Computed values

MS2 run on B1 TiC finished: isotropic shear modulus = 197 GPa, orientation-averaged Young's modulus = 475 GPa, ν_iso = 0.203, elastic stiffness constant C11 = 560 GPa, elastic stiffness constant C12 = 120 GPa, elastic stiffness constant C13 = 120 GPa [measured: shear modulus = 178 GPa (ceramic, 96% dense, pulse-echo ultrasonic), Young's modulus = 448 GPa (cubic), Poisson's ratio = 0.199 (cubic, polycrystal, 293 K), C11 = 513 GPa (single crystal, 298 K), C12 = 113 GPa]
PBEsol run on monoclinic Ti2La2O7 finished: E_f = -3.42 eV atom⁻¹